When a neutral Ge-on-Sn antisite (site 1 of 2) in Sn2Ge6Se7Te [Pm, No. 6] (32 atoms per supercell, pure elements as reference) is calculated with rev-vdW-DF2 (remark: doubtful: it includes the strain energy of another functional's geometry), the E_form is 0.25 eV.
We ran hybrid DFT (HSE06) on a neutral missing Co atom in CoAl5 [I4/mcm, No. 140] (24-atom supercell, Al-rich conditions) (remark: doubtful: it includes the strain energy of another functional's geometry) and found that its E_form is 1.36 eV.
When the (11-20) magnesium hexafluorostannate surface [R-3, No. 148] (slab thickness = 8.0 Å) is calculated with DFT (PBEsol), the VBM depth below vacuum is 9.46 eV.
When a 2D slab of RhSbSe4 [C2/m, No. 12] (number of layers: 4) is calculated with r2SCAN+D3(BJ), the VBM depth below vacuum is 5.61 eV.
When a neutral Co-on-Sb antisite in CoSb2O6 [P-31m] (27-atom cell) is calculated with DFT (PBEsol) (remark: not the ground state; doubtful), the calculated largest gap near EF is 0.335 eV. Experiment gives undoped CoSb2O6 (P42/mnm) an optical gap of 1.82 eV (powder, UV-visible spectroscopy).
When a neutral missing S atom (next to 1 Cu, 1 Ga and 2 Mn) in CuMnGaS3 [P1, No. 1] (periodic cell with 36 atoms) is calculated with hybrid DFT (HSE06), the calculated largest gap near EF is 1.519 eV, the calculated energy separation between the highest filled and lowest empty states is 1.519 eV, the net μ_spin per cell is 0.000 Bohr magnetons and the highest spin moment of any atom is 4.372 Bohr magnetons.
When CsCaMnCl6 [C2, No. 5] is calculated with DFT (r2SCAN), the unit-cell parameter a is 6.978 Å, the b is 11.18 Å and the lattice constant c is 7.740 Å.
When In substituting for Hf in HfSi2 [C2/c] (1 in 10) is calculated with DFT (r2SCAN), the substitution energy is 5.00 eV.
When the (010) Mg3Zn3S5Se surface [Cm, No. 8] (slab thickness = 17.7 Å) is calculated with hybrid DFT (HSE06), the E_vac − E_CBM is 3.06 eV.
We ran r2SCAN+rVV10 on double perovskite La2FeCoO6 [R-3, No. 148] and found that its magnetic moment per atom is 0.50 μB/atom.
We ran hybrid DFT (HSE06) on a substitutional Bi impurity at the Si site in ordered Si0.5Ge0.5 [Pmmn, No. 59] (on 1 of 16 sublattice sites) and found that its calculated largest gap near EF is 0.507 eV and its calculated energy separation between the highest filled and lowest empty states is 0.000 eV. Experiment gives Si0.5Ge0.5 (alloy, amorphous) an optical gap of 1.45 eV (film, hydrogenated a-Si,Ge:H, about 50 at.% Ge, glow discharge, Tauc plot).
When CaPtGe [P2_1/c, No. 14] is calculated with DFT (r2SCAN), the N(E) within ~0.4 eV of EF is 0.250 states/eV per atom.
We ran hybrid DFT (HSE06) on RbSnCl3 [Amm2] and found that its calculated Eg is 1.22 eV.
When Fe5Co6Al [Immm] is calculated with PET-OMat-S (machine-learned potential), the E_f is -0.15 eV atom⁻¹.
When Si10C9Br [P3m1] (middle pair) is calculated with hybrid DFT (HSE06) (remark: doubtful: it includes the strain energy of another functional's geometry), the pair interaction energy (negative = attractive) is -0.812 eV.
We ran DFT-LDA on germanium difluoride [P2_12_12_1, No. 19] and found that its calculated largest gap near EF is 3.901 eV and its calculated energy separation between the highest filled and lowest empty states is 3.901 eV.
When neutral N at an interstitial site in La3Sb [Pm-3m, No. 221] (periodic cell with 32 atoms) is calculated with r2SCAN+SOC, the N(E) within ~0.4 eV of EF is 1.118 states/eV per atom.
When the (010) AgCuNiSn surface [Ama2, No. 40] (slab thickness = 8.9 Å) is calculated with DFT (r2SCAN) (remark: doubtful), the N(E) within ~0.2 eV of EF is 0.479 states/eV per atom.
We ran BEEF-vdW on NpOS [P4/nmm] (remark: doubtful) and found that its N(E) within ~0.4 eV of EF is 1.443 states/eV per atom and its spin polarization near the Fermi level is 99.37 %.
We ran r2SCAN+D4 on neutral H at an interstitial site in ordered AgTe0.5S0.5 [Cmc2_1, No. 36] (32 atoms per supercell, pure elements as reference) (remark: doubtful: it includes the strain energy of another functional's geometry) and found that its E_form is 0.28 eV.
We ran PET-OMAD-S (machine-learned potential) on HfPdAgAl [F-43m, No. 216] and found that its E_f is -0.49 eV atom⁻¹.
When the (101) Hf4ZnGa surface [P4/mcc, No. 124] (slab thickness = 6.1 Å) is calculated with hybrid DFT (HSE06), the N(E) within ~0.2 eV of EF is 0.682 states/eV per atom.
When the (010) surface of ScInN2 [Pmc21] (12.2 Å film) is calculated with DFT (PBEsol), the E_surf is 1.37 J/m2.
When a neutral Pt-on-Pd antisite (next to 2 Ag, 8 Pd and 2 Pt) in PtPd6Ag [P4/mmm] (32-atom cell) is calculated with DFT (r2SCAN), the N(E) within ~0.4 eV of EF is 1.416 states/eV per atom.